DFT results

Formula  Space group  System  experiment  Theory  Average volume per atom [Å^3/atom]
hexagonal ordered GaSb0.25As0.75  P6_3mc, No. 186  -  -  GGA-PBEsol  24.1
rhombohedral CrB3  R-3m, No. 166  -  -  rSCAN  7.9
rhombohedral In4Al3P5As2  R3m, No. 160  P = 6 GPa  -  r²SCAN  22.4
monoclinic ordered NiSe1.5S0.5  C2/m, No. 12  (010)-plane biaxial strain: +0.75%  -  rev-vdW-DF2  17.4
triclinic KGaBr6  P1, No. 1  -  -  r²SCAN  37.6
cubic SnTe  F-43m, No. 216  -  SnTe (Fm-3m): volume 31.45 Å³/atom (diffraction)  LDA  43.2
monoclinic Ir2SnPb7  Cm, No. 8  (001)-plane biaxial strain: +1.5%  -  GGA-PBEsol  26.0
Ni5Si3  Cmmm  -  -  r²SCAN  10.7
orthorhombic MgSn2Sb2  Cmc2_1, No. 36  -  -  PET-MAD-S 1.6 (machine-learned potential)  28.9
tetragonal InGa4PSb4  I-4, No. 82  -  -  GGA-PBEsol  27.6
monoclinic PbGe3O8  C2/m, No. 12  uniaxial strain ε = -0.8% along [010]  -  PET-OMat-S+D3(BJ) (machine-learned potential)  10.7
rhombohedral C5As4  R3c, No. 161  P = 2 GPa  -  r2SCAN+rVV10  13.4